First-principles data

| formula | symmetry | case | theory | remark | result | experimental value |
|---|---|---|---|---|---|---|
| Al2TaAsO8 | Cmmm, no. 65 | - | DFT-HSE06 | - | computed lowest direct bandgap 3.103 eV; direction-averaged hole mass mh (harmonic mean) 1.564 m_0; Hill-averaged shear modulus GH 145.5 GPa; VRH-averaged elastic modulus E 362.9 GPa; Poisson's ratio (Voigt–Reuss–Hill average) 0.247; longitudinal sound speed in the polycrystalline material 8.274 km/s | - |
| Ga2AlN3 | Imm2, no. 44 | under biaxial strain of -1% in the (001) plane | M06 | - | computed lowest direct bandgap 4.489 eV | Ga2AlN3 (alloy, P63mc): band gap 4.09 eV (film, photoluminescence peak) |
| K2ZnGeO4 | I-4, no. 82 | constrained to the K2CdGeO4 lattice | DFT-r2SCAN | - | computed lowest direct bandgap 3.219 eV | - |
| Rb2PdF3Br | Amm2, no. 38 | constrained to the K2PdF3Br lattice | OFR2 | - | computed lowest direct bandgap 1.214 eV | - |
| ordered PbSe0.8Te0.2 | R3m, no. 160 | - | DFT (LDA) | - | computed lowest direct bandgap 1.542 eV | - |
| GaAl6Sb7 | I-4m2, no. 119 | - | DFT-HSE06 | - | computed lowest direct bandgap 1.553 eV | - |
| LiTlSSe | I2_12_12_1, no. 24 | - | DFT (LDA) | - | computed lowest direct bandgap 0.909 eV | - |
| NaCaLaBr6 | P3, no. 143 | constrained to the NaSrLaBr6 lattice | GAM | doubtful | computed lowest direct bandgap 1.799 eV | - |
| ordered Hg0.25Zn0.75S0.75Se0.25 | R3m, no. 160 | - | B3LYP | - | computed lowest direct bandgap 1.867 eV; Hill-averaged shear modulus GH 27.35 GPa; VRH-averaged elastic modulus E 71.14 GPa; C11 98.60 GPa; C12 39.19 GPa; C13 35.50 GPa | - |
| Ca3MgPSbI2 | Pm, no. 6 | - | DSH | - | computed lowest direct bandgap 1.799 eV | - |
| HfSiO4 | I41/amd | +3% shear strain between [110] and [001] | mTASK | - | computed lowest direct bandgap 7.507 eV | - |
| ordered In0.2Al0.8N | Imm2, no. 44 | - | HSEsol | - | computed lowest direct bandgap 3.397 eV | In0.2Al0.8N (alloy, P63mc): band gap 4.44 eV (film, in the basal plane, 300 K, spectroscopic ellipsometry) |